Computed values

Task: estimate the DFT-HSE06 result for Cd$_2$SiS$_4$ (I$\bar{4}$2m).
Answer: cell volume per atom 25 Å3/atom

Task: estimate the PET-OMat-S (machine-learned potential) result for Sc$_2$SiSe (C2/m).
Answer: cell volume per atom 21 Å3/atom

Task: estimate the DFT-PBEsol result for MgPb2SnTe4 (P2/m).
Answer: cell volume per atom 31 Å3/atom

In experiments on Ag2CO3 (P21/m), the volume is 12.57 Å³/atom (diffraction).
Task: estimate the DFT-PBEsol result for monoclinic Ag$_2$CO$_3$.
Answer: cell volume per atom 12 Å3/atom

Task: estimate the DFT-HSE06 result for KRbZrClI$_3$Br$_2$ (P1).
Answer: cell volume per atom 41 Å3/atom

Q: What does rVV10 give for HfSe$_2$ (R$\bar{3}$m)?
A: The cell volume per atom is 26 Å3/atom.

Q: What does rev-vdW-DF2 give for Nb$_3$Mo$_5$ (Cmmm)?
A: The cell volume per atom is 16 Å3/atom.

Task: estimate the DFT-PBEsol result for ScIn2N3 (Immm).
Answer: cell volume per atom 12 Å3/atom

Q: What does DFT (LDA) give for TiPdSi (Pnma)?
A: The cell volume per atom is 14 Å3/atom.

Task: estimate the DFT-r2SCAN result for In$_5$NP$_2$As$_2$ (R3m) (biaxial ε$_∥$ = -1.6%, (0001) plane).
Answer: cell volume per atom 24 Å3/atom

Task: estimate the BEEF-vdW result for Sn$_4$ZrS$_9$Te (P3m1).
Answer: cell volume per atom 26 Å3/atom

Q: What does r2SCAN+rVV10+SOC give for CuGaSeTe (I2$_1$2$_1$2$_1$) (biaxial ε$_∥$ = +1.6%, (100) plane)?
A: The cell volume per atom is 24 Å3/atom.